[HSE06@PBE] BaAl2SnO6 in R32, at 3 GPa: calculated bandgap energy = 1.65 eV
[r2SCAN] W3MoB8 in P3m1 (remark: doubtful: it includes the strain energy of another functional's geometry): formation energy from the elements = -0.36 eV atom⁻¹
[PBE] In₄Ga₃As₇ in R3m, #160, 14% unlike-species pairs, R3m ordering: mean atomic volume = 27.1 Å^3/atom
[SCAN] LiInO₂ in I4₁/amd, #141: calculated lowest direct band-gap energy E_dir = 3.171 eV
[rev-vdW-DF2] GeSb₂Se₄, nanosheet (remark: doubtful: the gap is so narrow that the bands may be crossed or inverted): calculated lowest direct band-gap energy E_dir = 0.400 eV
[PBEsol] hexagonal TiB₂, at 8 gigapascals: lattice constant a = 2.993 Å, cell length c = 3.147 Å, density = 4.726 g/cc, ⟨dNN⟩ = 1.931 Å, d_min(B–first shell) = 1.728 Å, d_max from B to its first coordination shell = 1.728 Å [experiment: TiB2 (hexagonal, P6/mmm) at ambient pressure: a = 3.026 Å, density 4520 kg/m³, or 4.52 g/cm³]
[PBE] Y2GaAl3N6 in Cm (remark: doubtful): direction-averaged hole mass mh (harmonic mean) = 2.485 m₀
[optB88-vdW] InGa₃As₄ in R3m, #160: calculated bandgap energy = 0.00 eV [experiment: In0.25Ga0.75As (alloy, F-43m): band gap 1.18 eV (film, strained on GaAs, optical measurement)]
[LDA] ZnSnO₃ in R32, #155, (0001)-plane biaxial strain: -2.4%: direction-averaged hole mass mh (harmonic mean) = 1.544 m₀
[PBE] GaIn₂AlO₆ in R3, #146: me* = 0.23 m₀
[LDA] NiCo₅Pd₂ in P3m1, #156: mean atomic volume = 11.2 Å^3/atom
[PBE+U] Ba2TmVO6 in Fm-3m: lattice constant a = 8.276 Å
[PBEsol] ZrSi5N8 in I-4: me* = 1.00 m₀
[PBEsol] Ag2CuO3 in C2/c, +4.5% uniaxial strain along [100]: density of states within about 0.4 eV of the Fermi energy = 0.506 states/eV per atom, E_strained − E_unstrained = 4.518 meV atom⁻¹, uniaxial stress (tension positive) = 2.603 GPa
[PBEsol] AuPdSn₂ in P3̄1m, #162, fixed AuCuSn₂ cell: ⟨dNN⟩ = 2.691 Å, ⟨d⟩ from the Pd site to its 8 NNs = 2.736 Å
[PBEsol] fcc Pt: lattice constant a = 3.913 Å, density = 21.64 g/cc, ⟨dNN⟩ = 2.767 Å [experiment: a = 3.924 Å (fcc), density 21.45 g/cm³ (native platinum)]